First-principles data

| formula | space group | system | method | atomic volume [Å3/atom] | measured |
|---|---|---|---|---|---|
| orthorhombic cadmium zinc telluride CdZn5Te6 | Pmm2 | - | DFT (PBEsol) | 28.9 | - |
| zinc-blende GaN | F-43m | +3% uniaxial strain along [111] | Tersoff (force field) | 11.6 | unstrained GaN (P63mc): volume = 11.52 Å³/atom (diffraction) |
| FeRhCoSi | F-43m | - | HSE12s | 12.4 | - |
| monoclinic VNi intermetallic | P21/m | -1.6% [010] uniaxial strain | SevenNet-l3i5 (machine-learned potential) | 11.7 | - |
| cubic sodium silver hafnium sulfide NaAg3HfS4 | P-43m | - | MACE-MPA-0 (machine-learned potential) | 26.1 | - |
| orthorhombic V3Ru intermetallic | Cmcm | - | r2SCAN+rVV10 | 13.1 | - |
| tetragonal silver copper indium selenide AgCuIn2Se4 | I-4 | at 4 GPa | PBEsol+U | 24.2 | - |
| cubic HNTi | F-43m | - | HSE03 | 8.3 | - |
| cubic tantalum aluminum fluoride TaAlF6 | Fm-3m | - | r2SCANh | 23.9 | - |
| CdGeN2 | R-3m | - | DFT-LDA | 15.6 | - |
| trigonal C2NZr6 | P-31m | - | rMS-RPBEl | 17.1 | - |
| tetragonal Cl4O2Rb2Ru | I4/mmm | - | MACE-MPA-0 (machine-learned potential) | 30.4 | - |
| hexagonal lanthanum indium oxide LaInO3 | P63/mmc | - | r2SCAN+SOC | 15.7 | LaInO3 (Pnma): volume = 13.97 Å³/atom (295 K, diffraction) |
| ZrMo3C2N2 | Pmmm | - | DFT (PBEsol) | 10.5 | - |
| monoclinic Hf3S4Te2 | C2/m | - | HSE06+D3(BJ) | 24.5 | - |
| Ir2CoCuAl4 | C222 | - | hybrid DFT (HSE06) | 13.4 | - |
| 1T-S2Ti | P-3m1 | - | vdW-DF-cx | 18.5 | volume = 19.14 Å³/atom (diffraction) |
| cubic HfIrSn intermetallic | F-43m | - | DFT (r2SCAN) | 21.2 | - |
| tetragonal AlAs2Ga2P | I-4m2 | -0.8% (001) biaxial strain | DFT (r2SCAN) | 21.7 | - |
| orthorhombic O8Se3Te | Ama2 | - | rVV10 | 15.5 | - |
| Sn2TeSe6 | C2/m | - | r2SCAN+rVV10 | 27.0 | - |
| rhombohedral aluminum boride AlB | R3m | - | DFT (r2SCAN) | 11.1 | - |
| trigonal GaIn2SeTe2 | P-3m1 | +3% (11-20) biaxial strain | HSEsol | 26.6 | - |
| orthorhombic Br2F2PdRb2 | Pmm2 | - | TM | 26.6 | - |
| cubic Ag3Cu intermetallic | Pm-3m | - | rev-vdW-DF2 | 15.9 | - |
| K2ScBiTe4 | P2/m | - | hybrid DFT (HSE06) | 34.9 | - |
| rhombohedral IO3Rb | R3m | - | hybrid DFT (HSE06) | 19.3 | IO3Rb (Pm-3m): volume = 18.47 Å³/atom (diffraction) |
| tetragonal Ca3N2OZn | P4/mmm | - | DFT (r2SCAN) | 15.4 | - |
| rhombohedral B2BaGa2O7 | R32 | - | DFT (PBEsol) | 15.6 | B2BaGa2O7 (Cmcm): volume = 12.36 Å³/atom (diffraction) |
| hexagonal manganese nitride Mn3N | P-6m2 | - | DFT (r2SCAN) | 9.0 | - |
| AgZn2Al | Pmmn | - | PET-OMAD-S (machine-learned potential) | 15.1 | - |
| GaAl5N5P | R3 | - | DFT-LDA | 11.7 | - |